hexagonal HfWN2 (P-6m2, No. 187) (strained +3.38% in shear between [0001] and [11-20]) was studied in LAK, where its average DOS within approximately ±0.2 eV of the Fermi level equals 0.241 states/eV per atom and its Fermi-surface average of vF equals 2.677 10⁵ m/s.

Within PBEsol, hexagonal Ru5Ir (P-6m2, No. 187) (remark: doubtful: the k-mesh, or the interpolation on it, may be too coarse) is found to have an average DOS within approximately ±0.2 eV of the Fermi level of 0.804 states/eV per atom.

Au2Ag (P63/mmc) (on the lattice of Au2Cu) was studied in PBE+D4, where its average DOS within approximately ±0.2 eV of the Fermi level equals 0.257 states/eV per atom.

trigonal LiMoP2O8 (P3, No. 143) was studied in PBE, where its net magnetic moment μ equals 0.08 μB/atom.

Within PET-OMAD-S+D3(BJ) (machine-learned potential), trigonal Al2NP (P3m1, No. 156) (pressure: 5 GPa) (remark: without LO-TO splitting) is found to have a top zone-centre optical mode of 752 cm⁻¹.

cubic PbS (Fm-3m, No. 225) (using the BaS cell parameters) was studied in PBE, where its theoretical bandgap equals 0.96 eV. Experimentally, unstrained PbS (phase not stated) has a band gap of 0.41 eV (bulk value).

Within PBEsol, corundum V2O3 (R-3c, No. 167) (-0.75% isotropic strain within the (0001) plane) is found to have a maximum atom-resolved spin moment of 1.011 μB, an energy relative to the unstrained structure of 1.263 meV atom⁻¹ and a direction-averaged in-plane stress σip (positive for tension) of -2.531 GPa. In the lab, unstrained V2O3 (R-3c) shows an ordered moment of 1.2 μB (for V).

Within PBE, rhombohedral Li3ZnSn (R3m, No. 160) (+3.6% uniaxial deformation along [0001]) is found to have an average DOS within approximately ±0.2 eV of the Fermi level of 0.216 states/eV per atom, an energy relative to the unstrained structure of 5.127 meV atom⁻¹ and a σ (uniaxial, tension positive) of 2.557 GPa.

tetragonal Hf2PtNiGe2 (P-4m2, No. 115) (+1% isotropic strain within the (001) plane) was studied in PBE, where its lattice parameter a equals 4.281 Å, its c equals 6.020 Å, its crystallographic density Dx equals 11.38 g/cm3, its average nearest-neighbor distance equals 2.587 Å, its shortest Pt nearest-neighbour distance equals 2.649 Å and its first-shell Pt bond distance (max.) equals 2.667 Å.

hexagonal NbSe2 (P63/mmc, No. 194) was studied in PBE+D3(BJ), where its lattice parameter a equals 3.424 Å, its c equals 12.16 Å, its crystallographic density Dx equals 6.746 g/cm3 and its average nearest-neighbor distance equals 2.593 Å. Measurements on it find a = 3.445 Å (powder X-ray diffraction) and a density of 6.28 g/cm³.

Cu2SSe (P3m1) (-2.25% biaxial strain in the (0001) plane) was studied in PW91, where its cell volume per atom equals 18.2 Å^3/atom.

Within PBE, β-AlPt is found to have an average DOS within approximately ±0.2 eV of the Fermi level of 0.340 states/eV per atom.

Within PBE, a sheet of CdCl2 (+2% biaxial strain in its plane) is found to have a theoretical bandgap of 4.04 eV.

tetragonal Hf2Hg (I4/mmm, No. 139) was studied in PBEsol, where its ρ0λ within the basal plane equals 11.47 10⁻¹⁶ Ω m² and its ρλ along the c-axis equals 14.97 10⁻¹⁶ Ω m².

rhombohedral InGaCuO4 (R3m, No. 160) was studied in PBEsol, where its average DOS within approximately ±0.2 eV of the Fermi level equals 0.315 states/eV per atom, its spin polarization near EF equals -85.38 % and its maximum atom-resolved spin moment equals 0.614 μB.

Within AM05, tetragonal SnSi2CGe2 (I-4m2, No. 119) (remark: doubtful: it includes the strain energy of another functional's geometry) is found to have a formation energy from the elements of 0.42 eV per atom.

Within PBEsol, monoclinic Pd2Au3Cd2Si3 (P2/m, No. 10) (remark: doubtful) is found to have an average DOS within approximately ±0.2 eV of the Fermi level of 0.351 states/eV per atom.

Within LDA, monoclinic Al3B3N4P2 (Cm, No. 8) is found to have a lattice parameter a of 13.13 Å, a cell length b of 2.800 Å, a c of 8.608 Å, a crystallographic density Dx of 2.718 g/cm3, an average nearest-neighbor distance of 1.640 Å and a lattice angle β of the conventional cell of 116.8 deg.

Within PBEsol, orthorhombic In5N2P3 (Imm2, No. 44) is found to have a formation energy from the elements of -0.03 eV per atom.

Within rev-vdW-DF2, 1T-TaSe2 (P-3m1) (-2.25% biaxial strain in the (0001) plane) is found to have a cell volume per atom of 21.7 Å^3/atom. When unstrained TaSe2 (P63/mmc) is measured, the volume is 21.75 Å³/atom (diffraction).

Within r2SCAN+D3(BJ), monoclinic Si5C7 (Cm, No. 8) is found to have a theoretical bandgap of 0.00 eV.

tetragonal SrZrO3 (P4/mbm, No. 127) was studied in LAK (remark: doubtful: it includes the strain energy of another functional's geometry), where its formation energy from the elements equals -3.64 eV per atom. Experimentally, SrZrO3 (Pnma) has a formation enthalpy of -1767.3 kJ/mol (298 K).

An atomically thin sheet of VWS2Se2 was studied in r2SCAN, where its average DOS within approximately ±0.2 eV of the Fermi level equals 0.515 states/eV per atom.

Within MACE-MPA-0 (machine-learned potential), tetragonal Fe6Co6PtNi (P4mm, No. 99) (+3% uniaxial deformation along [100]) is found to have an energy relative to the unstrained structure of 3.748 meV atom⁻¹ and a σ (uniaxial, tension positive) of 3.132 GPa.